DFT results

PBE gives RuRhCo2Al4 [Pmm2] (+1.6% uniaxial strain along [010]) a density of states within about 0.4 eV of the Fermi level of 0.393 states/eV per atom.
revPBE+D3(BJ) gives GaAl2Sb3 [P3m1] a mean electron mass of 0.07 m_e.
PBEsol gives Mn$_2$SeTe [C222, no. 21] (-1% [001] uniaxial strain) a calculated band gap of 0.85 eV. In the lab, Mn2SeTe (alloy, P63mc) shows a band gap of 2.7 eV (film, UV-visible optical transmission).
MS2 predicts that RuCoNiSi$_6$ [Imm2, no. 44] (at p = 8 GPa) has a calculated band gap of 0.00 eV.
PBE predicts that RuAg [Cmmm, no. 65] has a net moment of 0.35 μB/atom.
r2SCAN gives HfMoCN [P-6, no. 174] (at p = 8 GPa) a lattice constant a of 5.243 Å, a lattice constant c of 5.820 Å, a density of 10.80 g/cm³, a mean distance to the nearest neighbour of 2.082 Å, a shortest distance from N to its first shell of neighbours of 2.099 Å and a longest distance from N to its first shell of neighbours of 2.189 Å.
PET-OMAD-S (machine-learned potential) predicts that GeSb$_2$Se$_4$ [I-4m2, no. 119] (at p = 6 GPa) has a volume of 23.2 Å³/atom.
PET-MAD-S 1.6 (machine-learned potential) gives Ge$_4$S$_3$Se [R-3m, no. 166] a lowest optical phonon at the zone centre (negative if imaginary) of -135.7 cm⁻¹.
PBE+D3 gives beta-trisilicon tetranitride (input structure in space group P63/m) a mean electronic relative permittivity of 4.250. Experiment gives it an electronic permittivity of 4.
PBE0 predicts that stishovite (SiO2) [P42/mnm] has a calculated smallest direct gap of 8.226 eV. As measured, it has an optical gap of 8.75 eV (single crystal, 290 K, optical absorption threshold).
SevenNet-0 (machine-learned potential) predicts that HfNb$_2$TiO$_8$ [Pm, no. 6] has a shear modulus (Hill average) of 66.94 GPa, a Young's modulus (Hill average) of 180.6 GPa, a Poisson's ratio (Hill average) of 0.349, a longitudinal speed of sound in a polycrystal of 6.815 km/s, a transverse speed of sound in a polycrystal of 3.285 km/s and an elastic Debye temperature of 479.5 K.
PBEsol gives ScTaMgAs [Pmmn, no. 59] a volume of 20.2 Å³/atom.
PBEsol+SOC gives rock-salt lanthanum monophosphide [Fm-3m, no. 225] ((001)-plane biaxial strain: +1.5%) (remark: doubtful) a density of states within about 0.2 eV of the Fermi level of 0.104 states/eV per atom.
rev-vdW-DF2 gives WMoTe4 [Cm] (+2% biaxial strain in the (100) plane, other dimensions held) a mean distance to the nearest neighbour of 2.754 Å, a shortest distance from W to its first shell of neighbours of 2.752 Å and a longest distance from W to its first shell of neighbours of 2.758 Å.
PBEsol gives CeOSe [F-43m, no. 216] (remark: doubtful) a mean electron mass of 4.32 m_e.
r2SCAN gives Li$_2$AuSb [F-43m, no. 216] (cell parameters taken from Li$_2$AgSb) a density of states within about 0.2 eV of the Fermi level of 0.050 states/eV per atom.
LDA gives HgCTe$_2$ [R3m, no. 160] a density of states within about 0.2 eV of the Fermi level of 0.512 states/eV per atom and a mean Fermi velocity of 4.526 10⁵ m/s.
PET-MAD-S 1.6 (machine-learned potential) gives sodium hexafluoroarsenate(V) [R-3, no. 148] an energy of formation of -2.56 eV/atom.
PET-MAD-S 1.6 (machine-learned potential) predicts that LaSnPt$_2$ [P4/mmm, no. 123] has a lowest optical phonon at the zone centre (negative if imaginary) of -56.14 cm⁻¹.
PET-MAD-S 1.6 (machine-learned potential) gives SnSi3 [P3m1] (+1.2% uniaxial strain along [1-100]) a volume of 23.7 Å³/atom.
PBEsol gives In$_2$MnSnTe$_4$ [I-42m, no. 121] ((001)-plane biaxial strain: -0.8%) a net moment of 0.00 μB/atom.
PET-OMat-S (machine-learned potential) predicts that sphalerite (zinc monosulfide) has a volume of 20.2 Å³/atom. Measurements on ZnS (F-43m) find a volume of 19.09 Å³/atom (diffraction).
LDA (VWN) gives lithium indate [R-3m, no. 166] a calculated band gap of 2.32 eV. Experimentally, LiInO2 (tetragonal, I41/amd) has a band gap of 4.0 eV (powder, UV-vis diffuse reflectance).
LDA predicts that Mg$_2$CdO$_3$ [C2/m, no. 12] ((100)-plane biaxial strain: +1.5%) has a volume of 10.6 Å³/atom.